Sc7Zr10Ru3 in P1
functional: r2SCAN meta-GGA
current spin polarization P (majority minus minority): 0.0 %
minimum plasma frequency over all directions: 1.23 eV
maximum plasma frequency over all directions: 1.41 eV
ρλ figure of merit: 36.0 10⁻¹⁶ Ω m²
(ρλ)_min (best transport axis): 32.4 10⁻¹⁶ Ω m²
(ρλ)_max (worst axis): 39.3 10⁻¹⁶ Ω m²

Zr4NiSi in P4/mcc
functional: r2SCAN, from the Fermi surface
average plasma frequency: 2.66 eV

KAuF4 in I4/mcm
functional: r2SCAN meta-GGA
computed E_g^dir: 2.94 eV

CuNi2O4 in P2/m
functional: r2SCAN meta-GGA
formation energy: -0.95 eV atom⁻¹

BiOI in I4/mmm
functional: r2SCAN+rVV10
mean atomic volume: 27.2 Å³ per atom
expt.: BiOI (P4/nmm): volume = 24.16 Å³/atom (diffraction)

SrHgAs2O7 in P-1
functional: r2SCAN meta-GGA
ρ: 5.89 g/cm^3
energy relative to competing phases: -1 meV/atom
atomisation energy per atom: 4.20 eV atom⁻¹

Fr4CdP2 in R-3m, temperature: 300
functional: Boltzmann equation in r2SCAN+rVV10
direction-averaged lattice thermal conductivity κ_L at 300 K from dispersion-corrected r2SCAN: 0.54 W/(m·K)

Ca(BF4)F in C2/c
functional: r2SCAN+rVV10
min ω_opt(Γ): 36 cm⁻¹
highest optical phonon frequency for q → 0 including the nonanalytic term: 1181 cm⁻¹

KSnAs in R3m
functional: HSE06+D3
mean atomic volume: 29.8 Å³ per atom
expt.: KSnAs (P63mc): volume = 31.21 Å³/atom (diffraction)

InTi4N3 in P6_3/mmc
functional: r2SCAN meta-GGA
formation energy: -1.59 eV atom⁻¹

Tl2TeO3 in Pmn2_1
functional: r2SCAN meta-GGA
formation energy: -0.90 eV atom⁻¹

hexagonal Na3Sb
functional: r2SCAN+rVV10
computed E_g^dir: 0.98 eV
expt.: band gap = 1.1 eV (α)

BaCu5AgP2 in P4/mmm
functional: r2SCAN+rVV10
formation energy: -0.36 eV atom⁻¹

RuAl2 in Fddd
functional: r2SCAN meta-GGA
mean atomic volume: 13.7 Å³ per atom

CaSO4 in I222
functional: r2SCAN meta-GGA
ε(0): 6.3
expt.: CaSO4 (Cmcm): static permittivity = 5.66

CaBeSi in P6_3/mmc
functional: r2SCAN meta-GGA
formation energy: -0.40 eV atom⁻¹

alpha-quartz SiO2 in P3221
functional: HSE06 hybrid DFT
computed E_g^dir: 8.08 eV
expt.: SiO2 (P42/mnm): optical gap = 8.75 eV (single crystal, 290 K, optical absorption threshold)

Bi(OH)S in P2_1
functional: r2SCAN+D4
net magnetic moment μ: 0.00 μ_B/atom

Ni4Ge3P9 in R3
functional: r2SCAN meta-GGA
current spin polarization P (majority minus minority): 0.0 %
minimum plasma frequency over all directions: 1.80 eV
maximum plasma frequency over all directions: 2.22 eV
ρλ figure of merit: 32.8 10⁻¹⁶ Ω m²
(ρλ)_min (best transport axis): 25.6 10⁻¹⁶ Ω m²
(ρλ)_max (worst axis): 38.2 10⁻¹⁶ Ω m²

KTlGe in P6_3/mmc
functional: r2SCAN+rVV10
mean atomic volume: 32.4 Å³ per atom

LiScSe2 in R-3m
functional: an optimally tuned hybrid (PBE-based)
tuned short-range exact-exchange admixture: 33.8 %
mean-square spread of the Wannier orbital chosen for optimal tuning: 2.45 Å²

TmCd3 in Cmcm
functional: r2SCAN meta-GGA
remark: 4f levels left out
computed band-gap energy: 0.00 eV

Hg3PtSe2F6 in P-3m1
functional: r2SCAN+D4
ρ: 7.56 g/cm^3
energy relative to competing phases: 123 meV/atom

La5NS4 in R-3m
functional: r2SCAN meta-GGA
net magnetic moment μ: 0.00 μ_B/atom